DFT results

With LDA, we obtain for Pb3MgO4 (P4/mmm) a volume of 16 Å³/atom.
Calculations on TaW2Mo (Pmmm) with EAM (force field) yield a volume of 16 Å³/atom.
With PBEsol, we obtain for TiW3 (C2/m) a volume of 16 Å³/atom.
With PBE+D3(BJ), we obtain for NbCl5 (I4/m) a volume of 27 Å³/atom. As measured, NbCl5 (C2/m) has a volume of 26.88 Å³/atom (diffraction).
Calculations on cesium hexachloroplatinate (Fm-3m) (+1.5% [001] uniaxial strain) with SevenNet-l3i5 (machine-learned potential) yield a volume of 33 Å³/atom. As measured, unstrained Cs2PtCl6 (Fm-3m) has a volume of 29.35 Å³/atom (diffraction).
Calculations on Ge4Si3C (Cm) with GFN1-xTB (tight binding) yield a volume of 20 Å³/atom.
Calculations on LaFeS3 (Pm-3m) with PET-OMat-S (machine-learned potential) yield a volume of 19 Å³/atom.
Calculations on GaAl2As3 (Imm2) with PBE yield a volume of 24 Å³/atom.
Calculations on HfTi3 (Imm2) (-1.2% [100] uniaxial strain) with vdW-DF2 yield a volume of 19 Å³/atom.
Calculations on zinc-blende gallium phosphide (F-43m) with LDA yield a volume of 20 Å³/atom. In experiments on it, the volume is 20.24 Å³/atom (diffraction).
Calculations on CdZn3O4 (P3m1) with AM05 yield a volume of 13 Å³/atom.
With SevenNet-l3i5+D3(BJ) (machine-learned potential), we obtain for rutile hafnium oxide a volume of 13 Å³/atom. Experiment gives HfO2 (P21/c) a volume of 11.53 Å³/atom (diffraction).
With PBEsol, we obtain for epsilon-Cu3Sb (Pmmn) a volume of 14 Å³/atom.
Calculations on MgPbSSe (R3m) (-0.8% (11-20) biaxial strain) with PBE yield a volume of 24 Å³/atom.
With PBE, we obtain for Sc2TaNbO8 (C2) a volume of 11 Å³/atom.
Calculations on Ga3AlAs4 (Amm2) (-4.5% [001] uniaxial strain) with PBE yield a volume of 23 Å³/atom.
Calculations on CoNi2Cu (P2/m) with MACE-MPA-0 (machine-learned potential) yield a volume of 11 Å³/atom.
Calculations on CuBiAsCl (R3m) (external pressure of 2 GPa) with MACE-MPA-0+D3(BJ) (machine-learned potential) yield a volume of 25 Å³/atom.
With PET-OMAD-S (machine-learned potential), we obtain for NaYAsBr (R3m) a volume of 26 Å³/atom.
With PET-OMAD-S (machine-learned potential), we obtain for lithium niobate (P2_1/c) (-0.75% [100] uniaxial strain) a volume of 12 Å³/atom. Experimentally, unstrained LiNbO3 (R3c) has a volume of 10.62 Å³/atom (diffraction).
With PBEsol, we obtain for MgZnO2 (R-3m) (+3% uniaxial strain along [11-20]) a volume of 10 Å³/atom.
Calculations on InGa2P3 (R3) with PET-MAD-S 1.6 (machine-learned potential) yield a volume of 22 Å³/atom.
Calculations on BaAl2ZrO6 (R32) with MACE-MPA-0 (machine-learned potential) yield a volume of 11 Å³/atom.
With PBEsol, we obtain for Sn3GeO8 (P2) a volume of 11 Å³/atom.